TiVSi2 (space group Immm, no. 71) was studied in HSE06 hybrid DFT, where its computed bandgap energy equals 0.00 eV.

MoPt2Cu (space group Pmmm, no. 47) was studied in DFT (PBEsol), where its mean atomic volume equals 14.1 Å^3/atom.

ordered Cd0.875Zn0.125Se (space group P3m1, no. 156) was studied in DFT (PBEsol), where its mean atomic volume equals 27.4 Å^3/atom.

Ru2CuAg (space group Pmmm, no. 47) (at the lattice parameters of Ru2IrAg) was studied in DFT (PBEsol), where its electronic density of states near the Fermi level (within about 0.2 eV) equals 1.457 states/eV per atom and its mean Fermi speed equals 2.678 10⁵ m/s.

Within PBEsol+D3, CaCuAs (space group P63/mmc, no. 194) is found to have a mean atomic volume of 18.7 Å^3/atom.

Zr3TaV4Ge4 (space group I4mm, no. 107) was studied in HSE06 hybrid DFT, where its K0 equals 175 GPa.

Within PET-OMat-S (machine-learned potential), CaPbTe2 (space group R-3m) is found to have a G_VRH of 21.20 GPa, a VRH Young's modulus of 53.38 GPa, a c11 of 61.77 GPa, a c12 of 19.00 GPa, a c13 of 28.14 GPa and a c33 of 58.44 GPa.

ScZrCoZn (space group P4mm, no. 99) was studied in HSE06 hybrid DFT, where its c13 equals 66.98 GPa, its c33 equals 151.0 GPa, its c44 equals 79.40 GPa, its largest on-site spin moment equals 1.785 μ_B, its Poisson's ratio (Hill) equals 0.228 and its longitudinal sound velocity vl (polycrystalline) equals 5.487 km s⁻¹.

Experimentally, unstrained HfSe2 (1T, P-3m1) has a smallest direct gap of 2.02 eV (reflectivity). 1T-hafnium(IV) selenide (space group P-3m1, no. 164) (-2% uniaxial strain parallel to [0001]) was studied in HSE06+D3(BJ), where its computed smallest direct gap equals 2.112 eV.

B2 RhIn was studied in DFT (PBEsol) (remark: without LO-TO splitting), where its top zone-centre optical mode equals 179 cm⁻¹.

Within GFN1-xTB (tight binding), Sn3SiGe4 (space group Cm) (remark: without LO-TO splitting) is found to have a top zone-centre optical mode of 304 cm⁻¹.

Within DFT-LDA, ZnCdAl2Br8 (space group P1, no. 1) (remark: doubtful) is found to have a hole effective mass mh* harmonically averaged over directions of 1.553 m_e.

BaMgGa3 (space group I-4m2, no. 119) was studied in DFT (PBEsol), where its computed bandgap energy equals 0.00 eV.

ordered ZnSe0.75Te0.25 (space group P3m1, no. 156) was studied in Stillinger-Weber (force field) (remark: without LO-TO splitting), where its top zone-centre optical mode equals 327 cm⁻¹.

Within DFT (PBEsol), La2Ni2ON3 (space group Fmmm, no. 69) is found to have a mean atomic volume of 12.7 Å^3/atom.

Hf2V2N3 (space group I4/mmm, no. 139) was studied in DFT (PBEsol), where its intrinsic resistivity at 300 K equals 32.9 μΩ·cm.

ordered Ge0.2Si0.8 (space group I-4m2, no. 119) (external pressure of 1 GPa) was studied in PET-OMAD-S (machine-learned potential), where its mean atomic volume equals 20.2 Å^3/atom.

Cs2AuCl (space group R-3m) was studied in HSE06 hybrid DFT, where its mean atomic volume equals 47.4 Å^3/atom.

Zr2NbIr2 (space group Immm, no. 71) (at the lattice parameters of Zr2NbCo2) was studied in DFT (PBEsol), where its lowest zone-center optical phonon frequency (negative if imaginary) equals 43.30 cm⁻¹.

Experiment gives HZnOF (Pnma) a = 10.228, b = 3.112, c = 4.716 Å (diffraction, on the paper's own axes). HZnOF (space group Pnma) was studied in HSE06 hybrid DFT, where its cell parameter a equals 10.35 Å, its length of lattice vector b equals 3.148 Å, its density equals 4.393 g/cc, its average nearest-neighbor distance equals 1.461 Å, its d_min(F–first shell) equals 1.880 Å and its first-shell F bond distance (max.) equals 1.880 Å.

Pt8NiPd (space group P4/m, no. 83) (under biaxial strain of +1.6% in the (001) plane) was studied in EAM (force field), where its lowest zone-center optical phonon frequency (negative if imaginary) equals 73.09 cm⁻¹.

LiMnCl6 (space group C2/m, no. 12) was studied in rVV10, where its avg. NN distance at the Mn site (6 neighbors) equals 2.286 Å.

Ba2Br5 (space group Ibam) was studied in r2SCAN meta-GGA, where its electronic density of states near the Fermi level (within about 0.4 eV) equals 0.195 states/eV per atom.

Au4Pb4Bi3Sb (space group P-43m, no. 215) was studied in AM05, where its mean atomic volume equals 27.5 Å^3/atom.